CsCl-type HgLi [Pm-3m]
functional: DFT-PBE
cell volume per atom: 18.6 Å³ per atom
lab value: volume 17.76 Å³/atom (diffraction)

PdNiSi2 [P21/m]
functional: PET-OMat-S (machine-learned potential)
cell volume per atom: 13.6 Å³ per atom

D022 TaPd3 [I4/mmm]
functional: SevenNet-0 (machine-learned potential)
cell volume per atom: 15.6 Å³ per atom
lab value: volume 15.01 Å³/atom (diffraction)

AlMo₂N₃ [R32]
functional: MS2
cell volume per atom: 9.6 Å³ per atom

zincblende AlP
functional: revPBE+D3(BJ)
cell volume per atom: 19.9 Å³ per atom

Zn₃S₂Se [P3m1]
functional: PET-OMAD-S (machine-learned potential)
cell volume per atom: 20.2 Å³ per atom

Ta₃Ge₄Si₂ [C222]
functional: rev-vdW-DF2
cell volume per atom: 15.9 Å³ per atom

In₂AgNaS₄ [C2]
functional: DFT-PBEsol
cell volume per atom: 25.1 Å³ per atom

Mo₃W₂Al [Pm]
functional: DFT-PBEsol
cell volume per atom: 15.3 Å³ per atom

ordered Be₂Zn₃Se₁.₅S₀.₅Te₃ [Pm]
functional: PET-MAD-S 1.6 (machine-learned potential)
cell volume per atom: 23.6 Å³ per atom

TeSe2 [P1]
functional: DFT-PBE
cell volume per atom: 30.1 Å³ per atom

orthorhombic CoTe₂ [Pnnm]
functional: MACE-MPA-0 (machine-learned potential)
cell volume per atom: 21.8 Å³ per atom
lab value: volume 21.60 Å³/atom (diffraction)

AlBNP [P-6m2]
functional: r2SCAN+rVV10
cell volume per atom: 14.8 Å³ per atom

diamond cubic Si [Fd-3m]
functional: DFT-r2SCAN
cell volume per atom: 20.2 Å³ per atom
lab value: volume 20.02 Å³/atom (diffraction)

Al₅Cu₃Ru₂ [C2/m]
functional: PET-MAD-S 1.6 (machine-learned potential)
cell volume per atom: 13.0 Å³ per atom